DFT results

TaTiW$_{2}$ (space group Pmma, no. 51), 2/2 SL | GGA-PBEsol | ΔH$_{f}$: -0.01 eV atom⁻¹
rock-salt HgSe (space group Fm-3m) | GGA-PBEsol | calculated E$_{gap}$: 0.00 eV [expt.: HgSe (F-43m): band gap = 0.0 eV (zero-gap material)]
NbTaTe$_{4}$ (space group P3m1, no. 156), 4/4 SL | HSEsol | density of states N(E) averaged over approximately E$_{F}$ ± 0.4 eV: 0.620 states/eV per atom
Ge$_{2}$Ta$_{3}$Ti$_{3}$ (space group R32, no. 155), 1/1 SL | GGA-PBEsol | ΔH$_{f}$: -0.33 eV atom⁻¹
AsNbP (space group P2/m, no. 10), 1/1 SL | PET-MAD-S 1.6 (machine-learned potential) | ΔH$_{f}$: -0.66 eV atom⁻¹
AlCuPt$_{2}$W$_{2}$ (space group P2$_{1}$/m, no. 11), 2/2 SL | r²SCAN | density of states N(E) averaged over approximately E$_{F}$ ± 0.4 eV: 0.500 states/eV per atom
Hf$_{2}$NbSi$_{2}$Ta (space group Pma2, no. 28), 1/1 SL | r²SCAN | average distance from Nb to its 15 nearest neighbors: 3.089 Å
Fe3CoPdPt (space group P2/m), 2 + 2 superlattice | vdW-DF2 | magnetic moment per atom: 1.73 μB/atom
Sr₂AlInBi₄ (space group P4/mmm), superlattice, 1/1 stacking | HSE | calculated E$_{gap}$: 0.00 eV
AgAuBa$_{2}$F$_{2}$O$_{4}$Sr$_{2}$ (space group Cm, no. 8), 2/2 SL | r²SCAN | electron effective mass m*: 0.95 m_e
quaternary Heusler CoFeGaMn, 1/1 SL | GGA-PBEsol | calculated E$_{gap}$: 0.00 eV
Ge$_{3}$Pt$_{4}$SiTa$_{2}$Zr$_{2}$ (space group Pm, no. 6), 1/1 SL | BEEF-vdW | calculated E$_{gap}$: 0.00 eV
CuLiO$_{2}$Sr (space group Imma, no. 74), 1/1 SL | vdW-DF2 | volume per atom: 15.3 Å³ per atom
CoMn$_{6}$Ni (space group P-6m2, no. 187), 2/2 SL | BEEF-vdW (remark: doubtful: it includes the strain energy of another functional's geometry) | ΔH$_{f}$: 0.08 eV atom⁻¹
Ba2SrMgS4 (space group P2/m) | HSE | ΔH$_{f}$: -1.99 eV atom⁻¹
indium niobate (InNbO$_{4}$) (space group Cmcm, no. 63) | HSE | calculated E$_{gap}$: 4.91 eV
CMo$_{2}$ (space group P-3m1, no. 164) | GGA-PBEsol | volume per atom: 12.2 Å³ per atom
BaBi$_{2}$Zn$_{2}$ (space group I4/mmm, no. 139) | SG4 (remark: doubtful: it includes the strain energy of another functional's geometry) | ΔH$_{f}$: -0.39 eV atom⁻¹
Ta2NbMo3 (space group R-3m) | HISS | density of states N(E) averaged over approximately E$_{F}$ ± 0.4 eV: 0.446 states/eV per atom
AgAsIn$_{3}$SbSe$_{2}$ (space group Pm, no. 6), 2/2 SL | HSE | calculated E$_{gap}$: 0.17 eV
VW2Si3C6 (space group P3m1) | PET-MAD-S 1.6 (machine-learned potential) | C$_{44}$: 80.00 GPa | frequency of the highest optical mode at Γ in the computed cell: 831.4 1/cm | isotropic Poisson ratio (VRH): 0.296 | isotropic aggregate V$_{P}$: 7.199 km/s | aggregate shear-wave velocity V$_{S}$: 3.877 km/s | θ$_{D}$ from the mean sound velocity: 575.3 K
Hf2RhAu3 (space group P4mm) | rMS-RPBEl | ΔH$_{f}$: -0.76 eV atom⁻¹
inverse Heusler CoGeMn$_{2}$ (space group F-43m, no. 216) | GGA-PBEsol (remark: doubtful) | volume per atom: 11.3 Å³ per atom
C$_{6}$Mo$_{2}$Si$_{3}$V (space group P3m1, no. 156) | r²SCAN | lattice parameter a: 3.106 Å | c: 16.31 Å | mass density: 4.864 g/cm3 | average nearest-neighbor distance: 1.916 Å | average distance from Mo to its 4 nearest neighbors: 2.044 Å
IrPSi (space group Pmn2$_{1}$, no. 31) | mBEEF | ΔH$_{f}$: -0.54 eV atom⁻¹
aluminum niobate (AlNbO$_{4}$) (space group Fd-3m, no. 227) | HSE06+BSE | E$_{B}$ of the lowest-lying direct exciton: 1.385 eV | lowest bright exciton energy: 4.986 eV | index of refraction n at a wavelength of 589 nm accounting for electron-hole attraction: 2.027
Pb$_{5}$S$_{6}$Sn (space group P4/mmm, no. 123) | PET-MAD-S 1.6 (machine-learned potential) | ΔH$_{f}$: -0.66 eV atom⁻¹
HfNTiZn (space group P2/c, no. 13), 2/2 SL | MS0 | density of states N(E) averaged over approximately E$_{F}$ ± 0.4 eV: 0.449 states/eV per atom
Co4Al3Si (space group P4/mmm) | MGGAC | density of states N(E) averaged over approximately E$_{F}$ ± 0.4 eV: 0.299 states/eV per atom | spin polarization near the Fermi level: 51.80 % | largest local magnetic moment (spin contribution): 0.785 μ_B
Al$_{5}$Ir (space group P4/mmm, no. 123) | r²SCAN | ΔH$_{f}$: -0.34 eV atom⁻¹
AgIn$_{4}$Ni (space group P4/nbm, no. 125), 1/1 SL | SevenNet-0 (machine-learned potential) (remark: doubtful: it relaxed to a cell whose proportions differ from the given one's by over 8%) | ΔH$_{f}$: -0.08 eV atom⁻¹
HfPd (space group P4/nmm, no. 129) | HSE | ΔH$_{f}$: -0.73 eV atom⁻¹ [expt.: HfPd (Cmcm): formation enthalpy = -134.8 kJ/mol, or -0.6986 eV/atom (high-temperature mixing calorimetry at 1400 K)]